DFT results

Ba2Sr2MoRuO8 (Amm2), +2% (001) biaxial strain; PBE; unit-cell edge length a 5.706 Å; unit-cell edge length b 5.710 Å; unit cell dimension c 13.11 Å; density 6.025 g/cc; average nearest-neighbor distance ⟨dNN⟩ 2.175 Å; minimum first-shell distance around Mo 1.961 Å
Sc8P3I3 (C2/m), -1% axial strain in the [001] direction; PBE; unit-cell edge length a 25.68 Å; unit-cell edge length b 3.756 Å; unit cell dimension c 7.002 Å; density 4.175 g/cc; average nearest-neighbor distance ⟨dNN⟩ 2.696 Å; minimum first-shell distance around Sc 2.586 Å
Ni2Ag3Cu2Ga (Pmmm), -2% (001) biaxial strain; PBE; unit-cell edge length a 3.744 Å; unit-cell edge length b 3.968 Å; unit cell dimension c 7.541 Å; density 9.455 g/cc; average nearest-neighbor distance ⟨dNN⟩ 2.630 Å; minimum first-shell distance around Cu 2.642 Å
CaMgOS (R3m), at 7.5 GPa; PBEsol; unit-cell edge length a 3.429 Å; unit cell dimension c 16.93 Å; density 3.248 g/cc; average nearest-neighbor distance ⟨dNN⟩ 2.348 Å; minimum first-shell distance around Mg 2.303 Å; maximum first-shell bond length around magnesium 2.443 Å
Sr2PbMgNb2O9 (P-3m1); PBE; unit-cell edge length a 5.723 Å; unit cell dimension c 7.008 Å; density 6.153 g/cc; average nearest-neighbor distance ⟨dNN⟩ 2.148 Å; minimum first-shell distance around Mg 2.068 Å; maximum first-shell bond length around magnesium 2.068 Å
InP (indium phosphide); PBE; unit-cell edge length a 5.959 Å; density 4.576 g/cc; average nearest-neighbor distance ⟨dNN⟩ 2.580 Å; minimum In–neighbor distance d_min 2.580 Å [measured: a = 5.868 Å (zincblende, 77 K), density 4787 kg/m³ (cubic -43m)]
Mo3ReS8 (Pmm2), -1% biaxial strain in the (010) plane; PBE+D3(BJ); unit-cell edge length a 3.102 Å; unit-cell edge length b 12.10 Å; unit cell dimension c 5.395 Å; density 5.989 g/cc; average nearest-neighbor distance ⟨dNN⟩ 2.388 Å; minimum first-shell distance around Mo 2.391 Å
tennantite (Cu12As4S13); PBEsol; unit-cell edge length a 10.05 Å; density 4.841 g/cc; average nearest-neighbor distance ⟨dNN⟩ 2.228 Å; minimum first-shell distance around Cu 2.204 Å; maximum first-shell bond length around copper 2.261 Å [measured: a = 10.19 Å (tennantite, tetrahedrite type), density 4.642 g/cm³ (tetrahedrite, 298 K, X-ray diffraction)]
Mo3VS7Se (Cm), at 6 GPa; PBE+D3(BJ); unit-cell edge length a 23.40 Å; unit-cell edge length b 3.112 Å; unit cell dimension c 5.391 Å; density 5.582 g/cc; average nearest-neighbor distance ⟨dNN⟩ 2.361 Å; minimum first-shell distance around Se 2.437 Å
Ca2MnSi2O7 (P-42_1m); PBE+U; unit-cell edge length a 8.016 Å; unit cell dimension c 5.119 Å
beta-tungsten monoboride (Cmcm), -1.5% axial strain in the [001] direction; r²SCAN; unit-cell edge length a 3.174 Å; unit-cell edge length b 8.515 Å; unit cell dimension c 3.053 Å; density 15.67 g/cc; average nearest-neighbor distance ⟨dNN⟩ 2.080 Å; minimum first-shell distance around B 1.844 Å [measured: WB (Cmcm): a = 3.135, b = 8.454, c = 3.066 Å (on the paper's own axes); unstrained WB (β, Cmcm): density 16 g/cm³]
MnCu2As (I4_1/amd); PBE; unit-cell edge length a 3.644 Å; unit cell dimension c 33.28 Å
Ga4P3As (Cm), -1.5% uniaxial strain along [010]; PBE; unit-cell edge length a 13.06 Å; unit-cell edge length b 3.877 Å; unit cell dimension c 6.840 Å; density 4.345 g/cc; average nearest-neighbor distance ⟨dNN⟩ 2.387 Å; minimum first-shell distance around P 2.371 Å
betaII-lithium orthovanadate; PBE; unit-cell edge length a 6.349 Å; unit-cell edge length b 5.473 Å; unit cell dimension c 5.002 Å; density 2.594 g/cc; average nearest-neighbor distance ⟨dNN⟩ 1.821 Å [measured: a = 6.326, b = 5.446, c = 4.947 Å (diffraction, on the paper's own axes)]
TbAgMn6O8 (R3); PBE+U; unit-cell edge length a 9.117 Å; unit cell dimension c 8.631 Å
ZrGeTe (P4/nmm), +2.4% axial strain in the [001] direction; PBE+D3(BJ); unit-cell edge length a 3.819 Å; unit cell dimension c 8.697 Å; density 7.631 g/cc; average nearest-neighbor distance ⟨dNN⟩ 2.836 Å; minimum first-shell distance around Te 2.935 Å; maximum first-shell bond length around tellurium 3.425 Å [measured: unstrained ZrGeTe (P4/nmm): a = 3.83, c = 8.6 Å (diffraction); unstrained ZrGeTe (tetragonal, P4/nmm): density 7.51 g/cm³ (directly measured, not X-ray)]